Computed values

According to DFT (r2SCAN), MgCd3SeTe3 in Pmm2 (under uniaxial strain of +2% in the [010] direction) (remark: without LO-TO splitting) has a highest zone-center phonon of 260 cm-1.
In experiments on AlN (F-43m), the highest zone-centre phonon is 646 cm⁻¹ (film, infrared spectroscopic ellipsometry). At the DFT (r2SCAN) level, zinc blende AlN (+3% (001) biaxial strain) (remark: without LO-TO splitting) shows a highest zone-center phonon of 650 cm-1.
According to PET-OMat-S (machine-learned potential), Li2BaAsP in I4mm (remark: without LO-TO splitting) has a highest zone-center phonon of 355 cm-1.
At the DFT (PBEsol) level, SnGe2 in P-3m1 (remark: without LO-TO splitting) shows a highest zone-center phonon of 262 cm-1.
According to optPBE-vdW, NbRh in Pm-3m (in the MnRh lattice) (remark: without LO-TO splitting) has a highest zone-center phonon of 156 cm-1.
According to DFT (PBEsol), AlB2N3 in P3m1 (+1% (11-20) biaxial strain) (remark: without LO-TO splitting) has a highest zone-center phonon of 1136 cm-1.
According to HSE12s, cubic antiperovskite Ca3AuN (under uniaxial strain of +2.4% in the [001] direction) (remark: without LO-TO splitting) has a highest zone-center phonon of 344 cm-1.
Experiment gives unstrained ZnGeAs2 (I-42d) a highest zone-centre phonon of 276 cm⁻¹ (room-temperature micro-Raman). At the DFT (r2SCAN) level, chalcopyrite ZnGeAs2 in I-42d (+1.2% biaxial strain in the (001) plane) (remark: without LO-TO splitting) shows a highest zone-center phonon of 268 cm-1.
At the DFT (PBEsol) level, TaNbPd in P4/nmm (remark: without LO-TO splitting) shows a highest zone-center phonon of 252 cm-1.
At the DFT (r2SCAN) level, Cu5Ge in Cmmm (remark: without LO-TO splitting) shows a highest zone-center phonon of 233 cm-1.
According to SevenNet-0+D3(BJ) (machine-learned potential), HfPtS4 in P-3m1 (-1% (0001) biaxial strain) (remark: without LO-TO splitting) has a highest zone-center phonon of 347 cm-1.
According to rVV10, TiSSe in Pmn2_1 (in the SnSSe lattice) (remark: without LO-TO splitting) has a highest zone-center phonon of 335 cm-1.
According to DFT (PBEsol), RbK2LaCl6 in R3 (under uniaxial strain of +4.5% in the [0001] direction) (remark: without LO-TO splitting) has a highest zone-center phonon of 241 cm-1.
At the DFT (PBEsol) level, MgTiRuIr in F-43m (-1% (111) biaxial strain) (remark: without LO-TO splitting) shows a highest zone-center phonon of 359 cm-1.
According to SevenNet-0 (machine-learned potential), BaGeN2 in P4/nmm (remark: without LO-TO splitting) has a highest zone-center phonon of 605 cm-1.
According to DFT (PBEsol), Mg3ZnSi2O8 in R-3m (in the Mg3ZnGe2O8 lattice) (remark: without LO-TO splitting) has a highest zone-center phonon of 750 cm-1.
According to DFT (PBEsol), Y2ZnGeO6 in R3 (remark: without LO-TO splitting) has a highest zone-center phonon of 660 cm-1.
At the DFT (r2SCAN) level, Li2CdThTe4 in P2/m (remark: without LO-TO splitting) shows a highest zone-center phonon of 251 cm-1.
At the DFT (r2SCAN) level, Hg4CdSeTe4 in R3m (shear strain of +3.6% between the [11-20] and [0001] directions) (remark: without LO-TO splitting) shows a highest zone-center phonon of 159 cm-1.
At the hybrid DFT (HSE06) level, Ag2In2STe3 in C2 (pressure: 1.5 GPa) (remark: without LO-TO splitting) shows a highest zone-center phonon of 302 cm-1.
According to DFT (r2SCAN), Ta10NbV in C2/m (remark: without LO-TO splitting) has a highest zone-center phonon of 206 cm-1.
At the DFT (PBEsol) level, Mg3Pd2PtGa3 in P-62m (remark: without LO-TO splitting) shows a highest zone-center phonon of 268 cm-1.
According to PET-MAD-S 1.6 (machine-learned potential), Rb4SeTe in P4/mmm (remark: without LO-TO splitting) has a highest zone-center phonon of 98 cm-1.
At the MACE-MPA-0 (machine-learned potential) level, Ag2CuAsS4 in I-42m (remark: without LO-TO splitting) shows a highest zone-center phonon of 310 cm-1.
At the DFT (PBEsol) level, Ta2NbIr in P4_2/mmc (remark: without LO-TO splitting) shows a highest zone-center phonon of 311 cm-1.
According to rVV10, MgCdSeS in Pmm2 (-2.25% (001) biaxial strain) (remark: without LO-TO splitting) has a highest zone-center phonon of 263 cm-1.
At the DFT (PBEsol) level, ScIn3O6 in R3 (on the lattice of YIn3O6) (remark: without LO-TO splitting) shows a highest zone-center phonon of 552 cm-1.
At the hybrid DFT (HSE06) level, Al3NSb2 in I-4m2 (remark: without LO-TO splitting) shows a highest zone-center phonon of 438 cm-1.
According to DFT (PBEsol), SrHfF6 in Fm-3m (remark: without LO-TO splitting) has a highest zone-center phonon of 620 cm-1.
According to DFT-LDA, cubic WC (in the TiC lattice) (remark: without LO-TO splitting) has a highest zone-center phonon of 472 cm-1.
At the PET-MAD-S 1.6 (machine-learned potential) level, MgYAu2Cd2 in P-3m1 (+1.5% biaxial strain in the (0001) plane) (remark: without LO-TO splitting) shows a highest zone-center phonon of 235 cm-1.
At the DFT (PBEsol) level, Ag2HgGeSe2Te2 in Fmm2 (-3% uniaxial strain along [100]) (remark: without LO-TO splitting) shows a highest zone-center phonon of 242 cm-1.